Simulation summary

Sn$_{2}$TiO$_{4}$ (P4$_{2}$/mbc), Ge dopant on a Sn site (Ge$_\text{Sn}$), 1 in 8
functional: DD-r2SCANH
calculated largest energy gap near the Fermi level: 2.171 eV
calculated HOMO-LUMO energy gap ΔE$_{HL}$: 2.171 eV
measured: Sn2TiO4 (P42/mbc): optical gap 1.5 eV (roughly, the onset of the photovoltage, at an unstated temperature, by surface photovoltage spectroscopy, on a powder)

Cd$_{2}$Hg$_{3}$Zn$_{3}$Te$_{8}$ (P$\bar{4}$), Al dopant on a Zn site (Al$_\text{Zn}$) (site 2 of 2), 1 in 6
functional: hybrid DFT (HSE06)
calculated largest energy gap near the Fermi level: 0.941 eV
calculated HOMO-LUMO energy gap ΔE$_{HL}$: 0.000 eV

HfO$_{2}$ (Pca2$_{1}$), H dopant on an O site (H$_\text{O}$) (4-fold site), 6.25% H
functional: HISS
calculated largest energy gap near the Fermi level: 4.558 eV
calculated HOMO-LUMO energy gap ΔE$_{HL}$: 1.322 eV
net spin magnetic moment per cell: 1 μ_B
largest local magnetic moment (spin contribution): 0.087 μ_B
measured: undoped HfO2 (monoclinic, P21/c): band gap 5.7 eV

La2YLu3O9 (P3m1), Sc substituting for Lu (site 2 of 3), 1 in 9
functional: DD-PBE0
calculated largest energy gap near the Fermi level: 5.959 eV
calculated HOMO-LUMO energy gap ΔE$_{HL}$: 5.959 eV